{"compound": "PbCu2O2", "space_group": "C2/c, No. 15", "method": "PBE0", "theoretical E_g^dir [eV]": 2.502, "measured": "band gap = 1.7 eV (powder, optical measurement)"}
{"compound": "AlInPSb", "space_group": "P3m1, No. 156", "method": "PBE+D3(BJ)", "theoretical E_g^dir [eV]": 0.150}
{"compound": "AgCuCl2", "space_group": "P-4m2, No. 115", "method": "AM05", "theoretical E_g^dir [eV]": 0.429}
{"compound": "TiSiO4", "space_group": "Cmmm", "method": "GW (G₀W₀@PBE)", "theoretical E_g^dir [eV]": 2.710}
{"compound": "Al2Cu3ScO6", "space_group": "C2/m, No. 12", "method": "DFT-PBEsol", "theoretical E_g^dir [eV]": 2.111}
{"compound": "TiHfLaLiO6", "space_group": "F-43m, No. 216", "system": "external pressure of 10 GPa", "method": "DFT-HSE06", "theoretical E_g^dir [eV]": 4.003}
{"compound": "SnSi2O6", "space_group": "C222, No. 21", "system": "external pressure of 3 GPa", "method": "vdW-DF-C09", "theoretical E_g^dir [eV]": 3.382}
{"compound": "HgZn3S4", "space_group": "P3m1", "system": "+0.75% biaxial strain in the (0001) plane", "method": "mBJ", "theoretical E_g^dir [eV]": 2.012}
{"compound": "ScAlN2", "space_group": "R-3m", "method": "DFT-r2SCAN", "theoretical E_g^dir [eV]": 3.032}
{"compound": "AlSb", "space_group": "F-43m", "method": "DFT-r2SCAN", "theoretical E_g^dir [eV]": 2.123, "measured": "smallest direct gap = 2.3 eV (zincblende, 0 K, at zone centre)"}
{"compound": "BaSeO4", "space_group": "F-43m, No. 216", "method": "HSE06@PBE", "theoretical E_g^dir [eV]": 5.311}
{"compound": "CsCNO", "space_group": "Pnma, No. 62", "method": "PBE+D3(BJ)", "theoretical E_g^dir [eV]": 4.571}
{"compound": "Zr2BiKO6", "space_group": "P4/mmm, No. 123", "method": "HSE03", "theoretical E_g^dir [eV]": 3.820}
{"compound": "AlInO3", "space_group": "R3m, No. 160", "system": "biaxial ε_∥ = -2%, (11-20) plane", "method": "HSE06@PBE", "theoretical E_g^dir [eV]": 4.253}
{"compound": "CaCdBr4", "space_group": "P2/m", "method": "DFT (LDA)", "theoretical E_g^dir [eV]": 2.731}
{"compound": "SnS2", "space_group": "I-42d, No. 122", "system": "ε_biax = +2.4% in the (001) plane, all other strains zero", "method": "HSE06@PBE", "theoretical E_g^dir [eV]": 2.876, "measured": "unstrained SnS2 (CdI2 type (C6), P-3m1): smallest direct gap = 2.88 eV (direct transition, optical absorption)"}
{"compound": "Re2Mo2WS10", "system": "atomically thin sheet, biaxially strained in plane by +3.6%", "method": "AM05", "theoretical E_g^dir [eV]": 0.416}
{"compound": "MgSb2O6", "space_group": "P42/mnm", "system": "+3% biaxial strain in the (001) plane, other dimensions held", "method": "PBE0@PBE", "theoretical E_g^dir [eV]": 2.999, "measured": "unstrained MgSb2O6 (P42/mnm): band gap = 4.05 eV (powder, UV-vis diffuse reflectance)"}
{"compound": "W3MoS8", "space_group": "Imm2", "system": "+1.5% shear strain between [001] and [010]", "method": "vdW-DF-cx", "theoretical E_g^dir [eV]": 1.586, "measured": "Mo0.25W0.75S2 (alloy, P63/mmc): band gap = 2.27 eV (1 layer, 300 K, scanning tunnelling spectroscopy)"}
{"compound": "Janus SnSSe", "method": "GW (G₀W₀@PBE)", "theoretical E_g^dir [eV]": 2.124}
{"compound": "rutile SnO2", "method": "PBE0@PBE", "theoretical E_g^dir [eV]": 3.435, "measured": "band gap = 3.6 eV (rutile, single crystal)"}
{"compound": "rhombohedral CsGeCl3", "method": "DFT (LDA)", "theoretical E_g^dir [eV]": 1.952}
{"compound": "ZrPtSi", "space_group": "F-43m", "system": "on the lattice of TiPtSi", "method": "PBE0", "theoretical E_g^dir [eV]": 3.410}
{"compound": "Al3YN4", "space_group": "Cmmm, No. 65", "method": "DFT-HSE06", "theoretical E_g^dir [eV]": 2.884}